Pt$_2$Pd$_2$Fe$_3$Co$_3$ (space group Pmn2$_1$), SL with (m, n) = (2, 2) by HSE12 -> density of states within about 0.4 eV of the Fermi level 0.301 states/eV per atom, spin polarisation near the Fermi level -26.39 %, largest spin moment on one atom 3.544 μB
Zr$_8$Cu$_2$AsP (space group P4/m), SL with (m, n) = (2, 2) by MS-B86bl -> density of states within about 0.4 eV of the Fermi level 0.887 states/eV per atom
LiYbAg2P2 (space group P-3m1) by PET-OMat-S (machine-learned potential) -> formation energy -0.64 eV/atom
Ni2ZrTi (space group Pm), 1 + 1 superlattice by optB88-vdW -> density of states within about 0.4 eV of the Fermi level 0.870 states/eV per atom
cubic Ti$_2$C by PET-OMAD-S (machine-learned potential) -> volume 13.0 Å³/atom
Ag$_2$Ga (space group Cmcm) by MACE-MPA-0 (machine-learned potential) -> volume 17.6 Å³/atom
ZrTiNi$_2$Pd$_2$ (space group Cmm2), SL with (m, n) = (2, 2) by r2SCAN -> density 8.736 g/cm³, mean distance to the nearest neighbour 2.592 Å, lattice constant a 4.658 Å, lattice constant b 8.364 Å, lattice constant c 9.159 Å, mean distance from Ni to its 10 nearest neighbours 2.690 Å
RuSn$_2$ (space group I4/mcm) by PBEsol -> volume 19.3 Å³/atom; vs measured: volume 19.37 Å³/atom (diffraction)
PdPbSe (space group Pca2$_1$) by HSE06 -> calculated band gap 0.00 eV
B1 InAs by LDA -> formation energy -0.10 eV/atom; vs measured: InAs (F-43m): formation enthalpy -58.6 kJ/mol (298 K)
LiTlBr$_4$ (space group C2/m) by HSE06+D3(BJ) -> calculated band gap 2.35 eV
LaYNi$_2$Au (space group Amm2), SL with (m, n) = (1, 1) by PBEsol -> density of states within about 0.4 eV of the Fermi level 0.738 states/eV per atom
Nb$_6$TeS (space group Pm$\bar{3}$), SL with (m, n) = (1, 1) by LDA (VWN) -> density of states within about 0.4 eV of the Fermi level 0.580 states/eV per atom
FePtCo$_2$Pd$_8$ (space group Pm) by PBEsol -> net magnetic moment 0.83 μB/atom
Ti2Fe3As2 (space group R3m) by r2SCAN -> formation energy -0.40 eV/atom
Ti2TaNb (space group P21/m), 2 + 2 superlattice by HISS -> density of states within about 0.4 eV of the Fermi level 0.937 states/eV per atom
TiFeIrGa (space group F$\bar{4}$3m) by RPA@r2SCAN -> formation energy -0.67 eV/atom
NbWFe2Co8 (space group P-4m2), 2 + 2 superlattice by HSE06 -> net magnetic moment 1.60 μB/atom
La$_2$Pd$_2$Cu (space group Cmmm) by PET-OMat-S (machine-learned potential) -> formation energy -0.60 eV/atom
Hg$_5$ZnSe$_2$Te$_4$ (space group P3m1) by HSE06 -> calculated band gap 0.00 eV
Ag$_2$SnAsP (space group P2/c), SL with (m, n) = (2, 2) by r2SCAN -> mean distance from P to its 7 nearest neighbours 2.715 Å, mean distance from As to its 7 nearest neighbours 2.792 Å
BaCaHg2Ge2 (space group P-3m1), 1 + 1 superlattice by PBEsol+D3(BJ) (remark: doubtful: it includes the strain energy of another functional's geometry) -> formation energy -0.59 eV/atom
AgAuAl2 (space group Pm), 1 + 1 superlattice by MACE-MPA-0 (machine-learned potential) -> volume 17.4 Å³/atom
TiMoCu (space group P4/nmm) by HSE06 -> density of states within about 0.4 eV of the Fermi level 0.383 states/eV per atom
Cr4AsP (space group P4/nmm), 2 + 2 superlattice by r2SCAN (remark: not the ground state) -> net magnetic moment 2.09 μB/atom
SrCaTi2O6 (space group P4/mmm), 1 + 1 superlattice by r2SCAN -> volume 11.7 Å³/atom
Cu$_2$AlGaS$_4$ (space group I$\bar{4}$), SL with (m, n) = (1, 1) by PBEsol+D3(BJ) -> onset of strong absorption (10 per μm) 2.333 eV, reflectance at 589 nm 28.74 %, refractive index at 589 nm 3.301, extinction coefficient at 589 nm 0.177, refractive index at 193 nm 2.325, extinction coefficient at 193 nm 1.894
LaYIr$_2$AlGa$_2$ (space group Cm), SL with (m, n) = (1, 1) by r2SCAN -> formation energy -0.83 eV/atom
ordered SrYAgSe0.5S0.5Te2 (space group Amm2) by PBEsol -> mean electron effective mass 0.53 m_e
Ti-Ta-Mo-Cu compound Ti2TaMoCu2 (space group P2_1/m), (2+2) SL by r2SCAN -> mean distance from Mo to its 14 nearest neighbours 2.919 Å, mean distance from Ta to its 14 nearest neighbours 2.940 Å
CrMnO4 (space group Cmcm) by PBEsol+U (remark: not the ground state) -> net magnetic moment 0.83 μB/atom; vs measured: Mn0.5Cr0.5O2 (alloy, orthorhombically distorted rutile, CaCl2 type, Pnnm): saturation moment per atom 0.107 μB
Ca6Sn2O (space group P-3m1) by SOGGA -> formation energy -1.11 eV/atom